Computed values

CsCl-type cobalt monosilicide by r²SCAN+rVV10 → net magnetization 0.46 μB per atom
tetragonal CrAl$_{3}$ intermetallic (I4/mmm) by DFT-LDA (remark: not the ground state) → net magnetization 0.56 μB per atom
Sr2CrReO6 (Fm-3m) by DFT (PBEsol) (remark: doubtful) → net magnetization 0.10 μB per atom; vs expt.: Sr2CrReO6 (Fm-3m): saturation moment per atom = 0.129 μB (film, magnetometry)
KNaNpCl6 (Cm) by r2SCAN meta-GGA → net magnetization 0.33 μB per atom
orthorhombic Eu$_{2}$STe (Pmc2$_{1}$) by HLE17 → net magnetization 3.50 μB per atom
URh2Si2 (I4/mmm, tetragonal), ε_biax = +3.6% in the (110) plane, all other strains zero by r2SCAN meta-GGA → net magnetization 0.00 μB per atom
monoclinic MoZrV$_{2}$Se$_{8}$ (molybdenum zirconium vanadium selenide) (P2/m), under 1 GPa by rev-vdW-DF2 → net magnetization 0.10 μB per atom
monoclinic FeMnO$_{3}$ (iron manganese oxide) (P2$_{1}$/m), under 8 GPa by r2SCAN meta-GGA → net magnetization 1.40 μB per atom
tetragonal MgFe$_{2}$Pd$_{9}$ intermetallic (I4/mmm), I4/mmm site ordering, fraction of unlike pairs = 56% by DFT (PBEsol) → net magnetization 0.69 μB per atom
AuCuFe2O4 (P-6m2), -1.2% biaxial strain in the (0001) plane by LAK → net magnetization 1.25 μB per atom
triclinic C$_{8}$H$_{12}$Cl$_{4}$N$_{4}$O$_{2}$V$_{2}$ (P$\bar{1}$), under 2 GPa by optB88-vdW+U → net magnetization 0.06 μB per atom
D019 MoCo$_{3}$ (P6$_{3}$/mmc) by PBEsol+SOC → net magnetization 0.19 μB per atom
orthorhombic AgTlMnTe$_{2}$ (silver thallium manganese telluride) (F222), under 2 GPa by r2SCAN meta-GGA → net magnetization 0.00 μB per atom
orthorhombic Ba$_{2}$MnSe$_{4}$ (barium manganese selenide) (Fmmm), uniaxially strained by -1% along [100] by r2SCAN meta-GGA (remark: not the ground state) → net magnetization 0.00 μB per atom
tetragonal Mn$_{7}$Ru intermetallic (I4/mmm) by MS-B86bl → net magnetization 0.21 μB per atom
FePdS2 (P-6m2) by DFT (PBEsol) → net magnetization 0.26 μB per atom
FePdB2 (Imma), spins alternating (110) planes by r2SCAN meta-GGA → net magnetization 0.00 μB per atom
VSn3Se5Te3 (P3m1) by HSE03 → net magnetization 0.11 μB per atom
monoclinic MnN$_{2}$Se$_{2}$ (C2/m), 120° spiral magnetic order by HSE06 hybrid DFT → net magnetization 0.00 μB per atom
orthorhombic Cd$_{5}$MnPt$_{6}$ intermetallic (Immm) by r²SCAN+rVV10 → net magnetization 0.38 μB per atom
rhombohedral Na$_{2}$MnTeO$_{6}$ (R3), alternating spin-up and spin-down (10$\bar{1}$1) planes by r2SCAN meta-GGA → net magnetization 0.00 μB per atom
tetragonal Ba$_{2}$YFe$_{3}$O$_{8}$ (barium yttrium iron oxide) (P4/mmm) by DFT (PBEsol) → net magnetization 0.76 μB per atom
cubic MnCo$_{2}$Pb intermetallic (Fm$\bar{3}$m), uniaxially strained by -1.5% along [001] by PBEsol+SOC → net magnetization 1.27 μB per atom
cubic TiFeIrZn intermetallic (F$\bar{4}$3m), ↑↑ spin arrangement by DFT (PBEsol) → net magnetization 0.19 μB per atom